According to r2SCAN+U, CeRe2O7 [Cmcm, No. 63] has a calculated bandgap of 0.0 eV.
According to r2SCAN+U, K2Fe2O(AsO4)2 [Pnma, No. 62] has a calculated Eg^dir of 1.95 eV.
According to r2SCAN+rVV10, Mn(OH)3·H2O [Pc, No. 7] has a magnetic moment of 0.0 μ_B/atom.
At the HSEsol level, Cs2InSbCl6 [Fm-3m] shows a formation enthalpy of -1.4 eV atom⁻¹.
According to G0W0 with spin-orbit coupling, tolovkite (IrSbS) [P2_13, No. 198] has a calculated bandgap of 1.9 eV.
At the spin-polarised G0W0 from HSE06 (with PBE+U's spin-orbit coupling added) level, ZnMnO2 [I-42d, No. 122] (start: HSE06) shows a SOC-corrected G₀W₀ bandgap (HSE06 starting point) of 2.95 eV and a conduction band edge spin splitting (HSE06+G0W0 with SOC) of 0.00 eV.
According to r2SCAN+rVV10, PbNbS2 [P6_3/mmc, No. 194] has a calculated bandgap of 0.0 eV.
According to DFT (r2SCAN), AgAl3Te5 [P2_1, No. 4] has a mean atomic volume of 32 Å^3/atom.
At the DFT (PBE) level, Y4Os3Ga5 [Amm2, No. 38] shows a magnetic moment of 0.0 μ_B/atom.
According to DFT (r2SCAN), LaEuIr4 [F-43m, No. 216] has a largest site-resolved magnetic moment of 6.68 μ_B, a magnetization of 0.65 T, a Fermi-level spin polarization magnitude of 65 % and an E(lowest non-FM order) − E(FM) of 21 meV per magnetic atom.
According to DFT (r2SCAN), BaPtBi [P-6m2] has a magnetic moment of 0.0 μ_B/atom.
At the DFT (r2SCAN) level, Li2TeCl6 [P-31m, No. 162] shows a Bader charge on Cl of -0.62 e.
At the hybrid DFT (HSE06) level, BeGaAsTe [Pca2_1, No. 29] shows a calculated bandgap of 2.0 eV.
According to DFT (PBE), FeNbO4 [C2/m] has a mean atomic volume of 13 Å^3/atom. Experiment gives it a volume of 12.11 Å³/atom (diffraction).
At the DFT (r2SCAN) level, Mn2TaSn [Fm-3m, No. 225] shows a calculated bandgap of 0.0 eV.
According to r2SCAN+U, CoTiF6 [R-3, No. 148] has a mean atomic volume of 13 Å^3/atom.